Calculated properties

Formula & Space group & System & Functional & Cell volume per atom [Å3/atom] & experiment \\
\hline
BaPt$_5$ & P6/mmm, no. 191 & +1% biaxial strain in the (11-20) plane & DFT (PBEsol) & 19.2 & - \\
ordered K$_{0.5}$Rb$_{0.5}$Fe$_2$As$_2$ & Cmmm, no. 65 & - & DFT (PBE) & 20.4 & - \\
cubic O$_3$Y$_2$ & - & +2.4% biaxial strain in the (001) plane & DFT (PBEsol) & 15.0 & unstrained O3Y2 (Ia-3): volume = 14.89 Å³/atom (diffraction) \\
AlPb2TaO6 & Fm-3m & - & r2SCAN meta-GGA & 12.1 & - \\
tetragonal perovskite O$_3$SnSr & - & +3% biaxial strain in the (100) plane & SevenNet-l3i5 (machine-learned potential) & 14.3 & unstrained O3SnSr (Pnma): volume = 13.07 Å³/atom (diffraction) \\
Ru11Pt & Pmm2 & - & r2SCAN meta-GGA & 13.6 & - \\
CNNb$_2$ & R$\bar{3}$m, no. 166 & +2% biaxial strain in the (10-10) plane & DFT (PBEsol) & 11.1 & - \\
Al$_6$Mn$_6$Zr & Immm, no. 71 & - & DFT (PBE) & 14.0 & - \\